Simulation summary

Ag2Pb2SeTeF2 in P4mm was studied in hybrid DFT (HSE06), where its cell volume per atom equals 21.6 Å^3/atom.
ordered Mg0.5Cd0.5Cu2O3 in Pmm2 was studied in DFT (r2SCAN), where its cell volume per atom equals 10.8 Å^3/atom.
Within DFT (r2SCAN), ordered Zr0.25Ti0.75Zn in P4mm is found to have a cell volume per atom of 16.2 Å^3/atom.
In2Ti2N in R-3m was studied in hybrid DFT (HSE06), where its cell volume per atom equals 16.3 Å^3/atom.
Within WC, HfMgO3 in R3c is found to have a cell volume per atom of 11.4 Å^3/atom.
Within PET-OMat-S (machine-learned potential), CsCl-type RhIn in Pm-3m (+1.6% biaxial strain in the (110) plane) is found to have a cell volume per atom of 17.2 Å^3/atom. Measurements on unstrained RhIn (Pm-3m) find a volume of 16.32 Å³/atom (diffraction).
Sr2SnS4 in Ama2 was studied in hybrid DFT (HSE06), where its cell volume per atom equals 27.4 Å^3/atom. Experiment gives Sr2SnS4 (Ama2) a volume of 26.61 Å³/atom (diffraction).
La3P2Se in C2/m was studied in BEEF-vdW, where its cell volume per atom equals 28.2 Å^3/atom.
Within SevenNet-l3i5 (machine-learned potential), Ag2CuTaTe4 in P-42m is found to have a cell volume per atom of 32.5 Å^3/atom.
Within PET-OMAD-S (machine-learned potential), B11 AgTi in P4/nmm is found to have a cell volume per atom of 16.5 Å^3/atom. Experimentally, AgTi (P4/mmm) has a volume of 17.17 Å³/atom (diffraction).
Within SOGGA, In2Al2NP3 in Cm is found to have a cell volume per atom of 19.6 Å^3/atom.
GaIn2AsSb2 in P3m1 was studied in MACE-MPA-0 (machine-learned potential), where its cell volume per atom equals 31.9 Å^3/atom.